crystal  symmetry  functional  remark  result  measured
(100) Zn3LiCsO4 surface  Cm, No. 8  r²SCAN  may be polar  E_surf 0.54 J/m2  -
BiO2  C2/c, No. 15  r2SCAN+rVV10  -  calculated density 9.54 g/cm^3; energy relative to competing phases -13 meV per atom; cohesive energy E_c 3.92 eV per atom  -
S  P3221  a fit to the RPA's screening (on r2SCAN's bands)  -  screening wave vector 1.24 Å⁻¹  -
(111) Pd6Ca2Sb surface  Fm-3m, No. 225  r²SCAN  -  WF 4.31 eV  -
SnCaSe2  R-3m, No. 166  HSE  -  theoretical bandgap 1.44 eV  -
delta-MoN  P63mc  r²SCAN  -  ΔH_f -0.52 eV per atom  MoN (phase not stated): formation enthalpy = -70 kJ/mol
Mo2VTi  Fm-3m, No. 225  r²SCAN  -  calculated density 8.08 g/cm^3; energy relative to competing phases 69 meV per atom; cohesive energy E_c 5.19 eV per atom; DOS at E_F 1.22 per eV per atom  -
monoclinic Gd2SiO5  -  an estimate of Ce³⁺'s light (r2SCAN+U ΔSCF and a learned potential's force constants, scaled to measurement)  -  est. Ce(III) 5d-to-4f transition energy in emission 3.16 eV  -
SnZnP2O7  P-1, No. 2  HSE  -  theoretical bandgap 4.97 eV  -
TlCdEu2  Fm-3m, No. 225  r2SCAN+rVV10  -  calculated density 8.72 g/cm^3; energy relative to competing phases -9 meV per atom; cohesive energy E_c 2.61 eV per atom; DOS at E_F 0.72 per eV per atom  -
pyrargyrite Ag3SbS3  -  r2SCAN+rVV10  -  ΔH_f -0.20 eV per atom  formation enthalpy = -141 kJ/mol, or -0.2088 eV/atom (powder, 298 K, EMF with solid electrolyte)
Ag23LiS8F8  P1, No. 1  HSE  -  theoretical smallest direct gap 1.63 eV  -